Simulation summary

Cs₂ZnSn₃Se₈ (P2₁2₁2₁); B3LYP (remark: it relaxed far from the starting structure); calculated minimum direct band gap: 2.58 eV [experiment: band gap 2.12 eV (orthorhombic)]
Pb₅S₂I₆ (C2/m); r2SCANh; calculated minimum direct band gap: 2.65 eV [experiment: band gap 1.73 eV (diffuse reflectance)]
defect chalcopyrite zinc thiogallate, single point on the r2SCAN geometry; QSGW with the vertex; calculated minimum direct band gap: 4.12 eV
CdI2-type tin diselenide; DFT-PBEsol; calculated minimum direct band gap: 1.00 eV [experiment: smallest direct gap 1.62 eV (CdI2 type, single crystal, 300 K, forbidden direct transitions, optical absorption edge)]
K2CuIn3Se6 (C2/c); r2SCAN0; calculated minimum direct band gap: 2.90 eV
Ba₅(BO₃)₃F (Pnma), single point on the r2SCAN geometry; LC-ωPBE; calculated minimum direct band gap: 11.11 eV [experiment: optical gap 5.42 eV (orthorhombic, Sr5(BO3)3F type, single crystal, 80 K, optical absorption)]
alpha-dysprosium(III) sulfide; BEEF-vdW (remark: 4f levels left out); calculated minimum direct band gap: 0.95 eV [experiment: band gap 1.77 eV (orthorhombic)]
niobium pentaiodide (P1̄); DFT-PBEsol; calculated minimum direct band gap: 0.76 eV